[PBE] Fe3Co [Cmmm], uniaxially strained by +1.5% along [010]: lattice constant a = 2.819 Å, length of lattice vector b = 4.089 Å, c-axis lattice parameter = 8.041 Å, density = 8.114 g/cm3, ⟨dNN⟩ = 2.449 Å, minimum distance from Fe to its nearest neighbors = 2.442 Å
[LDA] monoclinic cobalt monogermanide, biaxially strained by +0.8% in the (001) plane: lattice constant a = 11.53 Å, length of lattice vector b = 3.701 Å, c-axis lattice parameter = 4.797 Å, density = 8.658 g/cm3, ⟨dNN⟩ = 2.352 Å, minimum distance from Co to its nearest neighbors = 2.335 Å [observed: CoGe (C2/m): a = 11.65, b = 3.807, c = 4.945 Å (on the paper's own axes); unstrained CoGe (Ni3Sn4 type, C2/m): density = 8.24 g/cm³ (pycnometric)]
[PBE+D3(BJ)] BiSb3Te6 [R3m], uniaxially strained by -3.6% along [1-100]: lattice constant a = 4.198 Å, c-axis lattice parameter = 60.72 Å, density = 7.041 g/cm3, ⟨dNN⟩ = 3.023 Å, minimum distance from Sb to its nearest neighbors = 2.980 Å, maximum first-shell Sb–neighbour separation r_max = 3.150 Å
[PBEsol] ZrRuCo5Ge6 [Cmm2], +1.5% biaxial strain in the (010) plane: lattice constant a = 5.055 Å, length of lattice vector b = 8.814 Å, c-axis lattice parameter = 7.840 Å, density = 8.773 g/cm3, ⟨dNN⟩ = 2.455 Å, minimum distance from Zr to its nearest neighbors = 2.667 Å
[PBEsol] CaMnSSe [Cm], uniaxially strained by -1.6% along [100]: lattice constant a = 6.660 Å, length of lattice vector b = 3.898 Å, c-axis lattice parameter = 6.692 Å, density = 4.184 g/cm3, ⟨dNN⟩ = 2.662 Å, minimum distance from Se to its nearest neighbors = 2.675 Å
[PBEsol] BaPI [Cc], biaxially strained by +2.4% in the (100) plane: lattice constant a = 9.947 Å, length of lattice vector b = 5.051 Å, c-axis lattice parameter = 9.640 Å, density = 4.608 g/cm3, ⟨dNN⟩ = 2.852 Å, minimum distance from Ba to its nearest neighbors = 3.320 Å
[PBE+D3(BJ)] 2H-WSe2 [P63/mmc], at 1.5 GPa: lattice constant a = 3.263 Å, c-axis lattice parameter = 12.58 Å, density = 9.789 g/cm3, ⟨dNN⟩ = 2.528 Å, minimum distance from Se to its nearest neighbors = 2.528 Å, maximum first-shell Se–neighbour separation r_max = 2.528 Å [observed: WSe2 (2H hexagonal, P63/mmc) at ambient pressure: a = 3.282, c = 12.96 Å (quoted from earlier work); WSe2 (P63/mmc) at ambient pressure: density = 9.2 g/cm³]
[PBE] Mn2CoCuSb2 [R3m]: lattice constant a = 4.206 Å, c-axis lattice parameter = 20.62 Å, density = 7.503 g/cm3, ⟨dNN⟩ = 2.526 Å
[PBEsol] LaKO2 [P63/mmc]: lattice constant a = 3.745 Å, c-axis lattice parameter = 14.30 Å, density = 4.014 g/cm3, ⟨dNN⟩ = 2.441 Å, minimum distance from La to its nearest neighbors = 2.439 Å, maximum first-shell La–neighbour separation r_max = 2.439 Å [observed: LaKO2 (α-NaFeO2 type, R-3m): density = 4.72 g/cm³ (X-ray density)]
[PBEsol] CdTe (cadmium telluride): lattice constant a = 6.493 Å, density = 5.824 g/cm3, ⟨dNN⟩ = 2.812 Å, minimum distance from Te to its nearest neighbors = 2.812 Å, maximum first-shell Te–neighbour separation r_max = 2.812 Å [observed: a = 6.481 Å, density = 5.85 g/cm³ (polycrystal, hot-pressed)]
[PBEsol] PbSiGe2 [P-4m2], chemically ordered, P222: lattice constant a = 4.203 Å, c-axis lattice parameter = 5.863 Å, density = 6.102 g/cm3, ⟨dNN⟩ = 2.509 Å
[r²SCAN] ordered Zn0.5Hg0.5Se [P4/mmm], at a pressure of 1.5 GPa: lattice constant a = 3.907 Å, c-axis lattice parameter = 5.520 Å, density = 8.354 g/cm3, ⟨dNN⟩ = 2.760 Å, average of the 6 shortest interatomic distances from the Zn site = 2.762 Å
[PBEsol] ordered Ga0.5Al0.5Sb [P3m1]: lattice constant a = 4.330 Å, c-axis lattice parameter = 7.135 Å, density = 4.877 g/cm3, ⟨dNN⟩ = 2.656 Å
[PBE] V3Co2Ni2C7 [Cmcm]: lattice constant a = 3.587 Å, length of lattice vector b = 17.01 Å, c-axis lattice parameter = 7.829 Å
[PBEsol] MnZnSe2 [P3m1], biaxially strained by -0.8% in the (11-20) plane: lattice constant a = 4.027 Å, c-axis lattice parameter = 6.588 Å, density = 4.953 g/cm3, ⟨dNN⟩ = 2.454 Å, minimum distance from Se to its nearest neighbors = 2.435 Å, maximum first-shell Se–neighbour separation r_max = 2.496 Å [observed: unstrained Zn0.5Mn0.5Se (alloy, wurtzite, P63mc): density = 4.7869 g/cm³ (X-ray density, X-ray diffraction)]
[PBE] HfMoN2 [Imm2], uniaxially strained by -1% along [100]: lattice constant a = 2.967 Å, length of lattice vector b = 11.60 Å, c-axis lattice parameter = 5.100 Å, density = 11.45 g/cm3, ⟨dNN⟩ = 2.207 Å, minimum distance from N to its nearest neighbors = 2.192 Å